DFT results

[PET-MAD-S 1.6 (machine-learned potential)] K2PbWF12 in Cmmm (remark: without LO-TO splitting): maximum zone-center phonon frequency (no LO-TO splitting) = 762 cm-1
[PET-OMAD-S (machine-learned potential)] Ag3In3Sn2 in Pmm2 (remark: without LO-TO splitting): maximum zone-center phonon frequency (no LO-TO splitting) = 150 cm-1
[rigid-ion Morse (force field)] ordered Sn0.5Ge0.5O2 in Cmmm, strained +1.5% in shear between [010] and [001] (remark: without LO-TO splitting): maximum zone-center phonon frequency (no LO-TO splitting) = 918 cm-1
[PBE+D3(BJ)] S in P3221, uniaxial [1-100] strain of -1.5% (remark: without LO-TO splitting): maximum zone-center phonon frequency (no LO-TO splitting) = 459 cm-1; vs measured: unstrained S (orthorhombic S8, Fddd): highest zone-centre phonon = 470 cm⁻¹ (powder, Raman)
[PET-MAD-S 1.6 (machine-learned potential)] ZnHfP2 in R3m, at a pressure of 2 GPa (remark: without LO-TO splitting): maximum zone-center phonon frequency (no LO-TO splitting) = 373 cm-1
[SevenNet-l3i5 (machine-learned potential)] Al4PAs3 in Pmm2 (remark: without LO-TO splitting): maximum zone-center phonon frequency (no LO-TO splitting) = 407 cm-1
[MACE-MPA-0 (machine-learned potential)] zinc-blende ZnSe in F-43m, +3% biaxial strain in the (001) plane, other dimensions held (remark: without LO-TO splitting): maximum zone-center phonon frequency (no LO-TO splitting) = 171 cm-1; vs measured: unstrained ZnSe (zincblende, F-43m): highest zone-centre phonon = 207 cm⁻¹ (Raman scattering)
[SevenNet-l3i5 (machine-learned potential)] KLiMoCl6 in F-43m (remark: without LO-TO splitting): maximum zone-center phonon frequency (no LO-TO splitting) = 336 cm-1
[PET-OMat-S (machine-learned potential)] Nb4CrCN4 in R3m (remark: without LO-TO splitting): maximum zone-center phonon frequency (no LO-TO splitting) = 665 cm-1
[GGA-PBE] ordered InP0.5As0.5 in R3m (remark: without LO-TO splitting): maximum zone-center phonon frequency (no LO-TO splitting) = 289 cm-1
[GGA-PBE] half-Heusler TaFeSb (remark: without LO-TO splitting): maximum zone-center phonon frequency (no LO-TO splitting) = 266 cm-1
[GGA-PBEsol] GaAl2 in I4/mmm (remark: without LO-TO splitting): maximum zone-center phonon frequency (no LO-TO splitting) = 276 cm-1
[GFN1-xTB (tight binding)] MoSSe in P-6m2, -2.4% [1-100] uniaxial strain, lateral dimensions fixed (remark: doubtful: it relaxed to a cell whose proportions differ from the given one's by over 8%; without LO-TO splitting): maximum zone-center phonon frequency (no LO-TO splitting) = 397 cm-1; vs measured: MoSSe (Janus 2H-type monolayer, P3m1): highest zone-centre phonon = 444 cm⁻¹ (monolayer, 10 K, Raman)
[GGA-PBEsol] ordered Mg0.5Zn0.5O in P-4m2, at a pressure of 4 GPa (remark: without LO-TO splitting): maximum zone-center phonon frequency (no LO-TO splitting) = 566 cm-1
[GGA-PBE] AlNbO4 in Cmmm, +2% uniaxial strain along [001] (remark: without LO-TO splitting): maximum zone-center phonon frequency (no LO-TO splitting) = 803 cm-1
[r²SCAN] rock-salt YSb in Fm-3m, on the lattice of YBi (remark: without LO-TO splitting): maximum zone-center phonon frequency (no LO-TO splitting) = 142 cm-1
[rigid-ion Morse (force field)] cubic SrTiO3 (remark: without LO-TO splitting): maximum zone-center phonon frequency (no LO-TO splitting) = 689 cm-1; vs measured: highest zone-centre phonon = 546.1 cm⁻¹ (cubic perovskite, single crystal, 300 K, FTIR reflectivity)
[r²SCAN] ZrWC2 in P-6m2, +2% isotropic strain within the (0001) plane (remark: without LO-TO splitting): maximum zone-center phonon frequency (no LO-TO splitting) = 667 cm-1
[MACE-MPA-0 (machine-learned potential)] ZnLu2O4 in I4/mmm (remark: without LO-TO splitting): maximum zone-center phonon frequency (no LO-TO splitting) = 768 cm-1
[PET-OMAD-S+D3(BJ) (machine-learned potential)] ordered AlTe0.5Se0.5 in R3m (remark: without LO-TO splitting): maximum zone-center phonon frequency (no LO-TO splitting) = 444 cm-1
[optB88-vdW] hcp Fe, +1.5% equibiaxial strain in (0001), other strain components zero (remark: without LO-TO splitting): maximum zone-center phonon frequency (no LO-TO splitting) = 229 cm-1
[GGA-PBEsol] Li3SbO4 in I4/mmm, +0.8% isotropic strain within the (001) plane (remark: without LO-TO splitting): maximum zone-center phonon frequency (no LO-TO splitting) = 706 cm-1
[GGA-PBE] zincblende FeN, +2.4% isotropic strain within the (001) plane (remark: without LO-TO splitting): maximum zone-center phonon frequency (no LO-TO splitting) = 609 cm-1
[GGA-PBEsol] ScYAl2O6 in I-42m (remark: without LO-TO splitting): maximum zone-center phonon frequency (no LO-TO splitting) = 821 cm-1
[SevenNet-l3i5+D3(BJ) (machine-learned potential)] ordered In0.5Ga0.5S in P63mc, cell parameters taken from InGaSe2 (remark: without LO-TO splitting): maximum zone-center phonon frequency (no LO-TO splitting) = 284 cm-1
[PET-OMat-S (machine-learned potential)] GeBiSbTe4, two-dimensional structure (remark: without LO-TO splitting): maximum zone-center phonon frequency (no LO-TO splitting) = 164 cm-1
[EAM (force field)] Co2PdNi in P-6m2 (remark: without LO-TO splitting): maximum zone-center phonon frequency (no LO-TO splitting) = 298 cm-1
[PBE+D3(BJ)] ordered Hf0.5Ti0.5S2 in P-3m1 (remark: without LO-TO splitting): maximum zone-center phonon frequency (no LO-TO splitting) = 358 cm-1
[PET-MAD-S 1.6 (machine-learned potential)] ordered Mg0.5Zn0.5Se in P3m1, +0.8% isotropic strain within the (0001) plane (remark: without LO-TO splitting): maximum zone-center phonon frequency (no LO-TO splitting) = 290 cm-1
[GGA-PBE] B2 RuAl, uniaxial [001] strain of -1.6% (remark: without LO-TO splitting): maximum zone-center phonon frequency (no LO-TO splitting) = 313 cm-1
[PET-OMAD-S (machine-learned potential)] TaNbV2O10 in P4 (remark: without LO-TO splitting): maximum zone-center phonon frequency (no LO-TO splitting) = 976 cm-1
[SevenNet-l3i5 (machine-learned potential)] Ga5AlN6 in Cm (remark: without LO-TO splitting): maximum zone-center phonon frequency (no LO-TO splitting) = 695 cm-1